First-principles data

formula	space group	case	theory	remark	result	measured
monoclinic LiSbSe2 (010)	Cm	11.4 Å slab	RPBE	-	electron affinity 4.41 eV	-
layered LiCoO2	R-3m	(11-20) surface, 7.0 Å film	PBEsol	-	surface energy 2.41 J/m²	-
monoclinic PdPt2IrSi4	Pm	neutral antisite Ir on the Pt sublattice (IrPt) (next to 2 Pd, 2 Pt and 6 Si), supercell of 32 atoms	r2SCAN	-	density of states within about 0.4 eV of the Fermi level 0.212 states/eV per atom	-
hcp Re (11-20)	P63/mmc	6.9 Å slab	PBE	-	calculated band gap 0.00 eV	bulk Re (P63/mmc): band gap 0 eV (a metal, no gap)
monoclinic Al6As3SbP2	Cm	-	PBEsol	-	shortest distance between two atoms 2.377 Å	-
Zn2HfSnO6	R3	Au substituting for Zn (site 2 of 2), 12.5% Au	PBEsol	-	lattice constant a 5.309 Å; lattice constant c 14.19 Å; mean distance from the doped site to its 3 nearest neighbours 2.200 Å; change in volume per atom 1.439 %	-
α-KHF2	I4/mcm	(100) surface, 11.2 Å film	PBE0@PBE	-	calculated band gap 9.76 eV	-
YAlO3	R-3c	(11-20) surface, 5.3 Å film	PBE	-	ionization potential 6.23 eV	-
orthorhombic MoP	Amm2	at a (10-10) biaxial strain of +2%	MS2	-	density of states within about 0.4 eV of the Fermi level 0.392 states/eV per atom	-
MgO	-	(001)-oriented film, thickness ≈ 10 Å, Ge substituted for the outermost Mg	r2SCAN	-	calculated smallest direct gap 2.949 eV	-
NiSnSb2	R3m	-	PBEsol	-	formation energy 0.11 eV per atom	-
orthorhombic TiO2	Pnma	-	HSE06	-	calculated band gap 4.81 eV	TiO2 (phase not stated): band gap 3.2 eV
hexagonal W2TaC3	P-6m2	-	PBEsol	-	density of states within about 0.4 eV of the Fermi level 0.362 states/eV per atom	-
orthorhombic In6P5As	C222	-	HSEsol	-	calculated widest gap near the Fermi level 1.208 eV; calculated gap between filled and empty levels 1.208 eV	-
rhombohedral BiSbSe3	R3m	2D sheet, 1-layer slab	PET-OMat-S (machine-learned potential)	doubtful: it includes the strain energy of another functional's geometry	formation energy -0.32 eV per atom	-
monoclinic Ge2Sb2SeTe4	Cm	-	HSE03	-	calculated band gap 0.33 eV	Ge2Sb2SeTe4 (alloy, R-3m): band gap 0.59 eV (film, FTIR reflectance and ellipsometry)
TaWS4	P-6m2	Nb substituting for Ta, 1 in 4	PBE+D3(BJ)	-	lattice constant a 3.227 Å; lattice constant c 12.02 Å; mean distance from the doped site to its 6 nearest neighbours 2.453 Å; change in volume per atom -0.121 %	-
alpha-Ti	P63/mmc	Mo substituting for Ti, under +1.6% of biaxial strain in the (0001) plane, 1 in 36	PBEsol	-	substitution energy 0.66 eV	-
monoclinic Ti3CN2	P21/m	-	PBE	-	volume 9.8 Å³ per atom	-
La2O2Te	I4/mmm	-	SevenNet-0 (machine-learned potential)	-	volume 22.6 Å³ per atom	volume 22.26 Å³/atom (diffraction)
trigonal SnSi2CGe2	P3m1	Sb at the Ge position (SbGe) (next to 3 Si and 1 Sn), sublattice concentration 1/8	rev-vdW-DF2	doubtful: it includes the strain energy of another functional's geometry	substitution energy 1.08 eV	-
rhombohedral GeCrTe3	R-3	2D sheet, 2 ML	rev-vdW-DF2	-	net magnetic moment 0.60 μB per atom	-
monoclinic AlCr2As (100)	P21	4.7 Å slab	PBEsol	-	mean distance to the nearest neighbour 2.267 Å; distance between the film's outermost nuclei 4.008 Å; shortest distance between two atoms 2.101 Å	-
orthorhombic ZrHfSi2	Pmc21	-	PBE	-	lattice constant a 3.797 Å; lattice constant b 5.286 Å; lattice constant c 6.962 Å; density 7.745 g/cm³; mean distance to the nearest neighbour 2.601 Å; shortest distance between two atoms 2.474 Å	-